DFT results

hexagonal Sc$_5$Pb$_3$ in No. 193 by r2SCAN meta-GGA (remark: the magnetic order is undecided) => net magnetic moment μ 0.06 μ_B/atom
monoclinic LaAs$_2$ in No. 14 by HSE06 hybrid DFT => net magnetic moment μ 0.00 μ_B/atom
triclinic CuFe$_2$V$_3$O$_{12}$ in No. 2 by r2SCAN+U => net magnetic moment μ 0.00 μ_B/atom
cubic Ga$_4$GeS$_4$ in No. 205 by r2SCAN+rVV10 => net magnetic moment μ 0.00 μ_B/atom
La2FeGaO6 in P21/c by r2SCAN+U => net magnetic moment μ 0.00 μ_B/atom
monoclinic KV$_3$O$_7$ in No. 12 by r2SCAN meta-GGA (remark: the magnetic order is undecided) => net magnetic moment μ 0.18 μ_B/atom
tetragonal MnAu$_4$ in No. 87 by r2SCAN meta-GGA => net magnetic moment μ 0.87 μ_B/atom; vs experimental value: saturation moment per atom = 0.83 μB (Ni4Mo type, 0 K, ordered state)
orthorhombic Rb$_6$Si$_{10}$O$_{23}$ in No. 38 by r2SCAN meta-GGA => net magnetic moment μ 0.00 μ_B/atom
tetragonal AgCu$_2$NbSe$_4$ in No. 111 by HSE06 hybrid DFT => net magnetic moment μ 0.00 μ_B/atom
hexagonal YRu$_3$B$_2$ in No. 191 by r2SCAN meta-GGA => net magnetic moment μ 0.00 μ_B/atom
tetragonal LiZn$_2$InS$_4$ in No. 121 by HSE06+D3 => net magnetic moment μ 0.00 μ_B/atom
tetragonal MnCoGa$_2$ in No. 123 by r2SCAN meta-GGA => net magnetic moment μ 0.65 μ_B/atom; vs experimental value: MnCoGa2 (Fm-3m): saturation moment per atom = 0.335 μB (5 K, magnetometry)
cubic Zr$_3$Ru$_4$In in No. 229 by r2SCAN meta-GGA => net magnetic moment μ 0.00 μ_B/atom
triclinic Er$_2$CuGe$_4$O$_{12}$ in No. 2 by r2SCAN meta-GGA (remark: 4f moments left out; the magnetic order is undecided) => net magnetic moment μ 0.00 μ_B/atom
tetragonal TlICl$_4$ in No. 140 by r2SCAN meta-GGA => net magnetic moment μ 0.00 μ_B/atom
trigonal Ga$_2$Al$_4$O$_9$ in No. 165 by HSE06 hybrid DFT => net magnetic moment μ 0.00 μ_B/atom